Calculated properties

Within DFT (PBEsol), TaVO5 [P21/m] is found to have a mean atomic volume of 13 A^3/atom. Experimentally, TaVO5 (Pnma) has a volume of 16.19 Å³/atom (diffraction).
cubic LaAlO3 [Pm-3m] (-4.5% uniaxial strain along [111]) was studied in DFT (PBE), where its mean atomic volume equals 11 A^3/atom. Experiment gives unstrained LaAlO3 (Pm-3m) a volume of 11.11 Å³/atom (diffraction).
Within DFT (PBEsol), InAl5As6 [Pmm2] is found to have a mean atomic volume of 24 A^3/atom.
Within DFT (PBEsol), cubic Mg4ReN4 [P-43m, #215] (under biaxial strain of +3% in the (001) plane) is found to have a mean atomic volume of 13 A^3/atom.
Within DFT (PBEsol), cubic palladous oxide [Fm-3m, #225] is found to have a mean atomic volume of 11 A^3/atom. In experiments on PdO (P42/mmc), the volume is 12.23 Å³/atom (diffraction).
cubic Ba2ScSbS6 [Fm-3m, #225] was studied in DFT-LDA, where its mean atomic volume equals 24 A^3/atom.
CoPb [Pm-3m] was studied in WC, where its mean atomic volume equals 17 A^3/atom.
trigonal YSc2N3 [P-3m1, #164] was studied in DFT-LDA, where its mean atomic volume equals 12 A^3/atom.
HgGa2S4 [C2] was studied in PET-MAD-S 1.6+D3(BJ) (machine-learned potential), where its mean atomic volume equals 22 A^3/atom. Experimentally, HgGa2S4 (I-4) has a volume of 22.21 Å³/atom (diffraction).
Within DFT (PBEsol), tetragonal Na2La2Hf3O10 [I4/mmm, #139] (at a pressure of 2 GPa) is found to have a mean atomic volume of 14 A^3/atom.
Within DFT (PBE), rhombohedral SrMgOS [R3m, #160] is found to have a mean atomic volume of 18 A^3/atom.
Hf8O13 [R-3] was studied in MACE-MPA-0 (machine-learned potential), where its mean atomic volume equals 14 A^3/atom.
Within r2SCAN+rVV10, trigonal hafnium(IV) telluride [P-3m1, #164] is found to have a mean atomic volume of 31 A^3/atom.
tetragonal Cd2SSe [P4/nmm, #129] was studied in rev-vdW-DF2, where its mean atomic volume equals 22 A^3/atom.
Y4BiAsO4 [C2/m] (-4.5% uniaxial strain along [010]) was studied in vdW-DF, where its mean atomic volume equals 20 A^3/atom.
CoPd [R-3m] (+1% uniaxial strain along [0001]) was studied in DFT (PBEsol), where its mean atomic volume equals 13 A^3/atom.
Within r2SCAN+D3(BJ), monoclinic W2SeTe3 [Pm, #6] is found to have a mean atomic volume of 25 A^3/atom.
Within SevenNet-l3i5 (machine-learned potential), hexagonal Ce2NiSi3 [P-6m2, #187] is found to have a mean atomic volume of 19 A^3/atom.
orthorhombic BaSrZrTiO6 [Pmm2, #25] (under biaxial strain of +4.5% in the (001) plane) was studied in DFT (PBEsol), where its mean atomic volume equals 14 A^3/atom.
rhombohedral Bi2RuFeO6 [R3, #146] (under biaxial strain of -1% in the (0001) plane) was studied in PET-OMat-S (machine-learned potential), where its mean atomic volume equals 13 A^3/atom.
Within PET-OMat-S (machine-learned potential), tetragonal SnZnSSe [P4/mmm, #123] is found to have a mean atomic volume of 22 A^3/atom.
orthorhombic BST 50/50 [Amm2, #38] was studied in DFT (PBE), where its mean atomic volume equals 13 A^3/atom.
Within MACE-MPA-0 (machine-learned potential), orthorhombic MnCoNi6 [Pmm2, #25] is found to have a mean atomic volume of 11 A^3/atom.
Within DFT (r2SCAN), alpha-CsPbI3 [Pm-3m] is found to have a mean atomic volume of 51 A^3/atom. Measurements on CsPbI3 (Pnma) find a volume of 44.51 Å³/atom (295 K, diffraction).
Ge [P43212] was studied in MACE-MPA-0 (machine-learned potential), where its mean atomic volume equals 22 A^3/atom. When it is measured, the volume is 20.45 Å³/atom (diffraction).
Within PET-OMat-S (machine-learned potential), monoclinic Ga3AlO6 [Cm, #8] (at a pressure of 4 GPa) is found to have a mean atomic volume of 10 A^3/atom.
Within PET-OMAD-S (machine-learned potential), hcp Ag [P63/mmc] is found to have a mean atomic volume of 17 A^3/atom. Experiment gives it a volume of 17.81 Å³/atom (diffraction).
Within DFT (PBE), orthorhombic VCo2NiSi2 [Pmn21, #31] (at a pressure of 2 GPa) is found to have a mean atomic volume of 12 A^3/atom.
Within DFT (PBE), tetragonal NiFe [P4/nmm, #129] is found to have a mean atomic volume of 11 A^3/atom. Experiment gives NiFe (P4/mmm) a volume of 11.49 Å³/atom (diffraction).
Within MACE-MPA-0 (machine-learned potential), trigonal Hf2SnO6 [P-3m1, #164] is found to have a mean atomic volume of 11 A^3/atom.
Pb6SnS7 [R-3m] was studied in PET-MAD-S 1.6 (machine-learned potential), where its mean atomic volume equals 27 A^3/atom.
Within MEAM (force field), orthorhombic MnCoNi2 [Pmmm, #47] (under biaxial strain of +0.5% in the (010) plane) is found to have a mean atomic volume of 11 A^3/atom.